Formula  Space group  System  Functional  Remark  Result  observed
K2PbO3  P6_3/mcm, hexagonal  (11-20) face  r2SCAN  with the H2O split  E_ads(H2O) on a metal or metalloid ion -1.72 eV  -
Mg8ZnIr7F48  R-3  -  r2SCAN  -  shear elastic modulus 26 GPa; modulus of elasticity 61 GPa  -
Th4Ge3N2  C2/m, monoclinic  (3 1 -1) face  r2SCAN+rVV10  -  E_vac − EF 3.52 eV  -
RhSbTe  P213  -  r2SCAN+rVV10  -  ΔEf -0.57 eV/atom  -
UFeB4  Pbam, orthorhombic  -  r2SCAN+rVV10  -  ρ_calc 9.82 g cm⁻³; decomposition energy (negative if stable) -10 meV/atom; crystal binding energy relative to isolated atoms 6.52 eV/atom; N(EF) 0.52 per eV per atom  -
ordered Mg0.8Zn0.2O  I4/m, tetragonal  (3 1 0) face  HSE06, as a correction to r2SCAN+rVV10  -  ionisation energy calculated with HSE06 5.73 eV; electron affinity χ of the lowest-energy surface calculated with HSE06 0.23 eV  -
TiGeSi  Cmcm, orthorhombic  -  r2SCAN  -  degree of elongation of the equilibrium particle shape 1.1; Wulff shape flatness 1.15; fraction of the Wulff shape covered by the predominant {hkl} family 18 %; Wulff-shape surface energy Σγ_hkl A_hkl/ΣA_hkl 1.387 J m⁻²; formation energy of a 5 nm nanoparticle -0.309 eV/atom; Wulff shape sphericity Ψ 0.95  -
rocksalt SnTe  Fm-3m, cubic  nonmagnetic calculation  r2SCAN+rVV10  -  V/N 31.7 A^3/atom  SnTe (Fm-3m): volume = 31.55 Å³/atom (diffraction)
SrAlTaO5  C2/c, monoclinic  -  G0W0 with the Bethe-Salpeter equation (from r2SCAN)  -  lowest direct excitonic transition energy from G₀W₀ and the Bethe–Salpeter equation 5.26 eV; calculated excitonic binding energy entering the optical bandgap 1.20 eV  -
TaCr2  P63/mmc  -  r2SCAN+rVV10  -  shear elastic modulus 91 GPa; modulus of elasticity 245 GPa  -
Nb2TcOs  Fm-3m, cubic  (3 3 1) face  r2SCAN  -  E_vac − EF 4.11 eV  -
Sc5HfN4  C2/m, monoclinic  -  r2SCAN+rVV10  -  K0 155 GPa  -